Q: What does PBE+D3(BJ) give for BiSb$_3$Se$_6$ (R3m, No. 160)?
A: The V/N is 27 Å3/atom.

Task: estimate the PET-OMat-S (machine-learned potential) result for Al$_2$LaO$_6$Y (I$\bar{4}$2m, No. 121) (ε$_{biax}$ = -1% in the (001) plane).
Answer: V/N 11 Å3/atom

Q: What does GGA-PBEsol give for Ge6TeS2Se3 (Cm) (remark: doubtful: it relaxed to a cell whose proportions differ from the given one's by over 8%)?
A: The V/N is 24 Å3/atom.

Task: estimate the SevenNet-0 (machine-learned potential) result for CuW (R$\bar{3}$m, No. 166).
Answer: V/N 15 Å3/atom

Task: estimate the GGA-PBE result for HfMoSi (Pnma, No. 62).
Answer: V/N 17 Å3/atom

Task: estimate the MACE-MPA-0 (machine-learned potential) result for EuLaO$_3$ (P3m1, No. 156).
Answer: V/N 16 Å3/atom

Task: estimate the LDA result for PbIBr (P4/nmm).
Answer: V/N 34 Å3/atom

Q: What does PET-OMat-S (machine-learned potential) give for AuInPdPt (Pmm2, No. 25) (ε$_{biax}$ = +1% in the (001) plane)?
A: The V/N is 17 Å3/atom.

Q: What does LDA give for AlN$_2$Sc (P4/mmm, No. 123) (ε$_{biax}$ = -1.6% in the (110) plane)?
A: The V/N is 9 Å3/atom.

Task: estimate the BLYP result for wurtzite CdS.
Answer: V/N 27 Å3/atom
Experiment gives it a volume of 25.12 Å³/atom (diffraction).

Task: estimate the PET-OMAD-S (machine-learned potential) result for Al2PAs (P3m1) (+2% uniaxial strain along [0001]).
Answer: V/N 22 Å3/atom

Q: What does MACE-MPA-0 (machine-learned potential) give for CSi$_2$ (P3m1, No. 156)?
A: The V/N is 13 Å3/atom.

Task: estimate the GGA-PBE result for AgCoO$_4$ (Amm2, No. 38).
Answer: V/N 11 Å3/atom

Q: What does GGA-PBEsol give for Co4B3 (C2/c)?
A: The V/N is 8 Å3/atom.

Q: What does WC give for S$_5$Se$_3$Zn$_8$ (P3m1, No. 156)?
A: The V/N is 20 Å3/atom.

Q: What does Stillinger-Weber (force field) give for Cd$_2$HgS$_3$ (Imm2, No. 44)?
A: The V/N is 25 Å3/atom.

Task: estimate the GGA-PBEsol result for MnCoPd (I4mm).
Answer: V/N 12 Å3/atom

Task: estimate the PET-OMat-S (machine-learned potential) result for BaLi$_4$N$_2$ (I4$_1$/amd, No. 141) (ε$_{biax}$ = +0.5% in the (110) plane).
Answer: V/N 15 Å3/atom

Task: estimate the PET-OMat-S+D3(BJ) (machine-learned potential) result for Zn5S3Se2 (R3m).
Answer: V/N 21 Å3/atom

Task: estimate the r²SCAN result for CdSe$_2$Zn (R3m, No. 160).
Answer: V/N 26 Å3/atom

Task: estimate the MACE-MPA-0 (machine-learned potential) result for Al$_8$Cu$_3$Ir (C222, No. 21) (ε$_{biax}$ = +1% in the (001) plane).
Answer: V/N 15 Å3/atom

Task: estimate the GGA-PBE result for Fe$_4$MnNb (P$\bar{6}$m2, No. 187) (ε$_{biax}$ = +1% in the (0001) plane).
Answer: V/N 13 Å3/atom

Task: estimate the LDA result for wurtzite AlAs (uniaxial strain ∥ [1$\bar{1}$00]: +0.75%).
Answer: V/N 23 Å3/atom
Experiment gives unstrained AlAs (F-43m) a volume of 22.67 Å³/atom (diffraction).

Task: estimate the GGA-PBE result for Fe7Co4Mn3 (P4/mmm).
Answer: V/N 11 Å3/atom

Task: estimate the LDA result for Si$_3$Sn (R3m, No. 160) (ε$_{biax}$ = +3% in the (0001) plane).
Answer: V/N 24 Å3/atom

Q: What does MACE-MPA-0 (machine-learned potential) give for HfSiO4 (Cmmm) (at 1.5 GPa)?
A: The V/N is 10 Å3/atom.
Experiment gives HfSiO4 (I41/amd) at ambient pressure a volume of 10.73 Å³/atom (diffraction).

Task: estimate the GGA-PBE result for Al$_2$LaLuO$_6$ (I$\bar{4}$2m, No. 121) (uniaxial strain ∥ [001]: +2.4%).
Answer: V/N 11 Å3/atom

Q: What does PET-OMat-S (machine-learned potential) give for NiPdSn$_2$ (Pmc2$_1$, No. 26) (uniaxial strain ∥ [010]: +1.5%)?
A: The V/N is 19 Å3/atom.

Q: What does PBE+D3(BJ) give for MoS$_2$Se$_2$W (P3m1, No. 156)?
A: The V/N is 19 Å3/atom.

Q: What does PET-OMat-S+D3(BJ) (machine-learned potential) give for beta-O$_7$Si$_2$Y$_2$?
A: The V/N is 13 Å3/atom.
When O7Si2Y2 (C2/m) is measured, the volume is 12.92 Å³/atom (280 K, diffraction).

Task: estimate the MACE-MPA-0 (machine-learned potential) result for rutile O$_2$Ti (uniaxial strain ∥ [001]: +2%).
Answer: V/N 11 Å3/atom
As measured, unstrained O2Ti (P42/mnm) has a volume of 10.38 Å³/atom (diffraction).

Task: estimate the GGA-PBE result for C$_5$GeSi$_4$ (Cm, No. 8) (pressure: 12 GPa).
Answer: V/N 10 Å3/atom